| crystal | space group | system | experiment | method | remark | result |
|---|---|---|---|---|---|---|
| Al1 Ga1 In2 O4 | P-31m | (0001) biaxial strain, ε = -1.5% | - | PET-OMAD-S (machine-learned potential) | - | cell volume per atom 11.9 Å³/atom |
| Be5 Zn1 | P6/mmm | in the unit cell of Be5Sc | - | r2SCAN | - | density of electronic states g(E) within roughly 0.2 eV on either side of the Fermi level 0.201 states/eV per atom |
| Cd2 Mg1 O6 Zn3 | P3m1 | (0001) biaxial strain, ε = +2% | - | LDA | doubtful: the gap is so narrow that the bands may be inverted | hole effective mass (harmonic mean over directions) 0.445 m_0 |
| Hf1 O6 Pb2 Ti1 | Fm-3m | - | - | LDA | - | hole effective mass (harmonic mean over directions) 0.428 m_0 |
| Hf2 Mg1 O6 Zn1 | R3 | - | - | r2SCAN+rVV10 | - | elastic modulus C33 242.3 GPa; elastic modulus C44 56.72 GPa; Poisson's ratio (Voigt–Reuss–Hill average) 0.324; longitudinal acoustic velocity (polycrystalline average) 5.758 km s⁻¹; shear sound speed (polycrystalline) 2.939 km s⁻¹; Debye temperature derived from elastic moduli 435.6 K |
| Cd3 S2 Se1 | Imm2 | - | - | PBEsol | - | lattice parameter a 4.177 Å; b-axis lattice constant 12.54 Å; unit-cell parameter c 5.907 Å; density 5.156 g/cm³; mean nearest-neighbour (NN) spacing 2.539 Å |
| Ge1 O8 Ti3 | P312 | -4.5% strain along the [0001] axis, no transverse cell relaxation | - | r2SCAN | without LO-TO splitting | top zone-centre optical mode 1083 cm-1 |
| H1 Li1 O6 Ta2 | R3 | under 10 GPa pressure | - | PBE | - | lattice parameter a 4.811 Å; unit-cell parameter c 14.01 Å; density 8.264 g/cm³; mean nearest-neighbour (NN) spacing 1.732 Å; shortest center-to-vertex distance in the H coordination polyhedron 1.513 Å; maximum first-shell bond length around hydrogen 1.513 Å |
| anatase TiO2 | I41/amd | at 4 GPa | - | PBE | - | relative change in volume ΔV/V0 -2.243 % |
| As1 In1 | - | - | highest zone-centre phonon = 216.3 cm⁻¹ (Raman line scan) | PBEsol | without LO-TO splitting | top zone-centre optical mode 208 cm-1 |
| YAl2N3 | P-3m1 | - | - | PBE | - | cell volume per atom 10.5 Å³/atom |
| rock-salt ZrC | Fm-3m | - | C44 = 159.3 GPa (single crystal, 298 K, carbon-deficient, ZrC0.89 to ZrC0.94), Poisson's ratio = 0.2, longitudinal speed of sound = 8.24 km/s (298 K) | PBEsol | - | elastic modulus C44 155.6 GPa; intraband plasma frequency ωp (isotropic average) 3.164 eV; direction-averaged ρλ 31.52 10⁻¹⁶ Ω m²; Poisson's ratio (Voigt–Reuss–Hill average) 0.209; longitudinal acoustic velocity (polycrystalline average) 8.312 km s⁻¹; shear sound speed (polycrystalline) 5.043 km s⁻¹ |
| In2 N4 Sc1 Y1 | Cm | +1.5% shear, axes [001] and [010] | - | GLLB-SC | doubtful | hole effective mass (harmonic mean over directions) 0.648 m_0 |
| Ag1 Ga1 Se1 Te1 | - | two-dimensional crystal, in the unit cell of InGaSeTe | - | rSCAN | - | density of electronic states g(E) within roughly 0.2 eV on either side of the Fermi level 0.570 states/eV per atom |
| Al1 O3 Sc1 | Pnma | - | volume = 9.30 Å³/atom (283 K, diffraction) | rigid-ion Morse (force field) | - | cell volume per atom 10.3 Å³/atom |
| Al1 C1 Cr1 W1 | P63mc | - | - | MACE-MPA-0 (machine-learned potential) | - | cell volume per atom 12.4 Å³/atom |
| C1 Si3 Sn2 | P3m1 | (0001) biaxial strain, ε = +4.5% | - | PET-OMat-S (machine-learned potential) | - | strain energy per atom 37.83 meV/atom; average in-plane stress (tensile positive) 5.943 GPa |
| Ba2 O6 Ti1 Zr1 | P4/mmm | - | - | LDA | doubtful: it includes the strain energy of another functional's geometry | formation energy per atom -3.54 eV per atom |
| Li6 O4 Zn1 | P42/nmc | (001) biaxial strain, ε = +1% | - | PBE | - | out-of-plane strain normal to (001) -0.484 % |
| O6 Si1 Sn1 Zn2 | R3 | (0001) biaxial strain, ε = +1.6% | - | PBEsol | - | out-of-plane strain normal to (0001) -1.091 % |
| BaAgFeAs2 | F222 | - | - | RPBE | doubtful: it includes the strain energy of another functional's geometry | formation energy per atom -0.48 eV per atom |
| Li2GeS3 | Cc | +3.38% shear strain between [001] and [010] | - | PBE+D3(BJ) | doubtful | electron band mass 0.63 m_0 |
| InTaO4 | Cmmm | -2% biaxial strain in the (100) plane | unstrained InTaO4 (P2/c): volume = 11.98 Å³/atom (diffraction) | PBE | - | cell volume per atom 12.4 Å³/atom |
| Cl6 Mo1 | Im-3m | - | - | r2SCAN | - | electron band mass 2.42 m_0 |
| C5 Ge1 Si4 Sn2 | Cm | +6.75% shear, axes [010] and [100] | - | r2SCAN | - | strain energy per atom 18.71 meV/atom; shear stress σs 6.516 GPa |
| Bi1 Ge1 In1 Te4 | I-4m2 | under 2 GPa pressure | - | PBE | - | lattice parameter a 6.099 Å; unit-cell parameter c 11.87 Å; density 6.821 g/cm³; mean nearest-neighbour (NN) spacing 2.925 Å |
| Ir1 Ru1 Si4 | R-3m | - | - | revPBE | doubtful: it relaxed to a cell whose proportions differ from the given one's by over 8% | density of electronic states g(E) within roughly 0.2 eV on either side of the Fermi level 0.420 states/eV per atom |
| Ta1 W6 | Fmmm | (010) biaxial strain, ε = +2% | - | GFN1-xTB (tight binding) | - | cell volume per atom 17.4 Å³/atom |
| Pd | - | - | bulk modulus = 180.8 GPa (298 K, isothermal) | PW91 | - | bulk elastic modulus 169 GPa |
| Ga1 In3 P4 | R3m | (0001) biaxial strain, ε = -1.6% | - | LAK | - | hole effective mass (harmonic mean over directions) 0.259 m_0 |
| CePbAl2O6 | R32 | -1.2% biaxial strain in the (0001) plane | - | PBE | - | cell volume per atom 10.9 Å³/atom |
| TiTa2Nb3N6 | P3m1 | +0.8% biaxial strain in the (0001) plane | - | r2SCAN | - | out-of-plane strain normal to (0001) -0.253 % |